- Rh3Ni5 (space group I-4m2): r²SCAN (remark: doubtful) formation enthalpy 0.02 eV per atom
- Ag2B (space group P63/mmc): MACE-MPA-0 (machine-learned potential) bulk modulus 74 GPa
- In5P2As2Sb (space group C2): r²SCAN formation enthalpy -0.34 eV per atom
- C40 TaSi2 (space group P6422): PET-OMat-S (machine-learned potential) volume per atom 14.7 Å3/atom [measured: volume = 14.47 Å³/atom (diffraction)]
- Li5PSe (space group P4/mmm): MACE-MPA-0 (machine-learned potential) volume per atom 15.4 Å3/atom
- Pb3Nb2O8 (space group R-3m): LDA (remark: doubtful: it includes the strain energy of another functional's geometry) formation enthalpy -2.20 eV per atom
- Ni2CoGaO6 (space group R3), +3% biaxial strain in the (0001) plane: GGA-PBEsol total magnetic moment per atom 0.20 μB/atom
- BaHfNb2O8 (space group P-3m1): CHGNet 0.3.0 (machine-learned potential) shear modulus (VRH average) 8.95 GPa, VRH-averaged elastic modulus E 25.11 GPa, elastic stiffness constant C11 73.52 GPa, elastic stiffness constant C12 56.01 GPa, elastic stiffness constant C13 19.91 GPa, elastic stiffness constant C33 63.07 GPa
- ScAg2O4 (space group I4_1/a), -0.75% uniaxial strain along [001]: GGA-PBEsol elastic strain energy 0.421 meV per atom, applied uniaxial stress (σ > 0 for tension) -1.535 GPa
- wurtzite-derived Mg2PN3, +1.2% biaxial strain in the (100) plane: MACE-MPA-0 (machine-learned potential) volume per atom 11.2 Å3/atom [measured: unstrained Mg2PN3 (Cmc21): volume = 10.87 Å³/atom (diffraction)]
- RuIr (space group P-3m1), -3% biaxial strain in the (0001) plane: r²SCAN strain component in the direction normal to (0001) 2.031 %
- RhCoNi2Cu2 (space group Cm): MACE-MPA-0 (machine-learned potential) formation enthalpy 0.06 eV per atom
- β-O (space group R-3m): HSEsol (remark: doubtful) m_h* (harmonic average over directions) 4.865 mₑ
- CrIrPd6 (space group P4/mmm): r²SCAN (remark: doubtful) total magnetic moment per atom 0.16 μB/atom
- NbMo2Se4Te2 (space group P-6m2): HSE06+D3(BJ) (remark: doubtful: it includes the strain energy of another functional's geometry) formation enthalpy -0.60 eV per atom
- TaAg5 (space group P4/mmm): SevenNet-l3i5 (machine-learned potential) shear modulus (VRH average) 23.46 GPa, VRH-averaged elastic modulus E 65.85 GPa, elastic stiffness constant C11 155.5 GPa, elastic stiffness constant C12 85.84 GPa, elastic stiffness constant C13 101.7 GPa, elastic stiffness constant C33 134.1 GPa